Computed values

crystal; space group; system; method; volume per atom [Å3/atom]; experiment
Ca2CuO3; Immm; +2% biaxial strain in the (100) plane; CHGNet 0.3.0 (machine-learned potential); 13.2; unstrained Ca2CuO3 (Immm): volume = 12.56 Å³/atom (diffraction)
M-NbYO4; -; -; MACE-MPA-0 (machine-learned potential); 12.9; volume = 12.36 Å³/atom (diffraction)
LuNaAs2O6; R3; -; r2SCAN+D3(BJ)-ATM; 13.2; -
MgGeN2; I-42d; -1.2% biaxial strain in the (110) plane; PET-OMat-S (machine-learned potential); 11.9; -
Au-Cu compound Au3Cu; Pm-3m; ε_biax = +2% in the (110) plane; mBEEF; 15.9; unstrained Au3Cu (Pm-3m): volume = 15.76 Å³/atom (diffraction)
CrC; Fm-3m; -0.8% biaxial strain in the (110) plane; DFT (PBEsol); 8.1; -
ordered Hf2Te0.5S0.5; Amm2; -; DFT (PBEsol); 20.7; -
potassium molybdenum bromide K2MoBr6; R-3; -; r2SCAN+rVV10; 30.2; -